First-principles data

| crystal | symmetry | case | functional | volume [Å³ per atom] | experimental value |
|---|---|---|---|---|---|
| MgAgHg2Te4 | Ama2, orthorhombic | - | HSEsol | 32.7 | - |
| stannite Cu2HgGeS4 | I-42m | - | PBEsol | 19.5 | volume 19.84 Å³/atom (diffraction) |
| Ba4Fe | Pm-3m, cubic | - | PBEsol | 46.8 | - |
| Pd2CdIn5 | Amm2, orthorhombic | at 2 GPa | PBEsol | 20.2 | - |